TiTa2Mo3 in P4/mmm by EAM (force field) -> elastic tensor component C44 99.53 GPa, Poisson's ratio (Voigt–Reuss–Hill average) 0.316, longitudinal acoustic velocity (polycrystalline average) 5.242 km s⁻¹, transverse sound velocity vt of the polycrystalline aggregate 2.721 km s⁻¹, Debye temperature from elastic constants 355.5 K
PbFe2HfO6 in Pmn21 by MS-B86bl (remark: not the ground state) -> net magnetization 1.00 μB per atom
CrPd3Au in C2/c, (001) face, 6.8 Å film by hybrid DFT (HSE06) (remark: not the ground state) -> D(E) averaged from about 0.2 eV below to about 0.2 eV above EF 0.293 states/eV per atom, spin polarization P close to the Fermi level 9.20 %, highest spin magnetic moment among all atomic sites 3.743 μB
ScMn2Ga4 in I4/mmm, lanthanum-on-scandium substitution (LaSc), 1 in 4 by DFT (PBEsol) -> D(E) averaged from about 0.4 eV below to about 0.4 eV above EF 0.612 states/eV per atom, spin polarization P close to the Fermi level -1.24 %, net spin magnetization integrated over the cell 15.22 μB, highest spin magnetic moment among all atomic sites 2.184 μB
FeRh4 in I4/mmm, (101) face, 7.9 Å film by BEEF-vdW (remark: not the ground state) -> net magnetization 0.63 μB per atom
YbMgGe in Pnma, (100) face, 14.4 Å film by DFT (PBEsol) -> WF 2.37 eV
Y4ZnC2Bi in P-6m2, zirconium-on-yttrium substitution (ZrY) (site 2 of 2), 1 in 16 by DFT (PBEsol) -> D(E) averaged from about 0.4 eV below to about 0.4 eV above EF 0.633 states/eV per atom
Co4AsSb3 in Pmm2 by DFT (PBEsol) -> D(E) averaged from about 0.4 eV below to about 0.4 eV above EF 0.708 states/eV per atom
MnNi3 in P63/mmc by DFT (PBEsol) -> D(E) averaged from about 0.2 eV below to about 0.2 eV above EF 1.311 states/eV per atom, spin polarization P close to the Fermi level 9.15 %, highest spin magnetic moment among all atomic sites 2.918 μB [experiment: MnNi3 (Cu3Au type, ordered, Pm-3m): ordered moment = 3.18 μB (for Mn, 298 K, neutron diffraction)]
Pt5S2Se3Te5 in P3m1 by HSE06+D3(BJ) -> D(E) averaged from about 0.4 eV below to about 0.4 eV above EF 0.233 states/eV per atom
MnGe2 in I4/mcm by MACE-MPA-0 (machine-learned potential) -> E_form -0.04 eV/atom
Sc2Ir5B2Si in P4/mbm, neutral boron-site vacancy (VB), 40-atom cell, from the pure elements by SevenNet-l3i5 (machine-learned potential) -> defect formation enthalpy ΔHf 0.78 eV
ZrNb5Ir2 in P-4m2 by DFT (r2SCAN) -> cell volume per atom 17.4 Å³/atom
Cu4Al in P213, lead-on-aluminum substitution (PbAl), 25% Pb by DFT (r2SCAN) -> lattice constant a 6.357 Å, avg. dopant–NN distance (12 neighbors) 2.700 Å, ΔV/V (per-atom volumes) 5.344 %
Nb3Te2 in I4/mmm, sheet, 1 layer by r2SCAN+rVV10 -> D(E) averaged from about 0.2 eV below to about 0.2 eV above EF 0.454 states/eV per atom
LaIr2Ge2 in P4/nmm, (100) face, 6.4 Å film by DFT (r2SCAN) -> mean nearest-neighbour distance 2.577 Å, film thickness (nucleus to nucleus) 4.572 Å, shortest interatomic distance 2.393 Å
FeIr2Rh in I-4m2, (100) face, 5.6 Å film by PET-OMat-S (machine-learned potential) -> specific surface energy 2.66 J/m²
Ti5Pt3 in Cmmm, zinc-on-platinum substitution (ZnPt) (next to 4 Pt and 8 Ti), 1 in 12 by MACE-MPA-0 (machine-learned potential) -> substitutional energy 1.48 eV
RuTlF6 in R-3, iridium-on-ruthenium substitution (IrRu), 1 in 4 by DFT-LDA (remark: doubtful) -> net spin magnetization integrated over the cell 7.003 μB, highest spin magnetic moment among all atomic sites 1.938 μB
Ca3FeN3 in Cmcm, (001) surface, 7.4 Å film by DFT (PBEsol) -> D(E) averaged from about 0.2 eV below to about 0.2 eV above EF 0.315 states/eV per atom, spin polarization P close to the Fermi level 17.96 %, highest spin magnetic moment among all atomic sites 1.886 μB
As4TeS5 in Cm by PET-OMat-S+D3(BJ) (machine-learned potential) -> shear modulus (VRH average) 19.35 GPa, Young's modulus (Voigt–Reuss–Hill average) 48.22 GPa, maximum phonon frequency at Γ (simulation cell) 347.4 cm⁻¹, E_mix (ref. As2Te3 and As2S3, both C2/m) 13.72 meV atom⁻¹, Poisson's ratio (Voigt–Reuss–Hill average) 0.246
RbSb in P21/c, (010) surface, 10.7 Å film by DFT (r2SCAN) -> CBM depth below vacuum 2.85 eV
Sn5Si3C4Ge4 in Cm by DFT (r2SCAN) -> cell volume per atom 19.0 Å³/atom
Fe3Co5Pd2 in P3m1, aluminum-on-iron substitution (AlFe) (site 3 of 3), 16.7% Al by DFT-LDA -> D(E) averaged from about 0.4 eV below to about 0.4 eV above EF 1.351 states/eV per atom, spin polarization P close to the Fermi level -39.05 %, net spin magnetization integrated over the cell 29.66 μB, highest spin magnetic moment among all atomic sites 2.635 μB
AgF2 in I4/mcm by PET-MAD-S 1.6 (machine-learned potential) -> cell volume per atom 13.9 Å³/atom [experiment: AgF2 (Pbca): volume = 13.59 Å³/atom (diffraction)]
IrNiSn4 in P4/mmm, (101) face, 10.9 Å film by DFT (r2SCAN) -> D(E) averaged from about 0.2 eV below to about 0.2 eV above EF 0.289 states/eV per atom
Ti4NbGe3 in I4/mcm, (100) face, 10.0 Å film by HISS -> computed electronic band gap 0.00 eV
BaGa2Si2 in Cmcm by v2-sregTM -> D(E) averaged from about 0.2 eV below to about 0.2 eV above EF 0.154 states/eV per atom
CaPtSi in P213, (001) face, 12.6 Å film by hybrid DFT (HSE06) -> computed electronic band gap 0.00 eV
NbAu2 in I4/mmm, (001) surface, 18.1 Å film by DFT (r2SCAN) -> specific surface energy 1.17 J/m²
Ba4PdAg3 in Pmm2, indium-on-palladium substitution (InPd), 1 in 4 by r2SCAN+D3(BJ)-ATM -> substitutional energy 0.24 eV
TaNb2Ge2 in P4/mbm, (100) face, 10.2 Å film by DFT (r2SCAN) -> mean nearest-neighbour distance 2.618 Å, film thickness (nucleus to nucleus) 8.957 Å, shortest interatomic distance 2.558 Å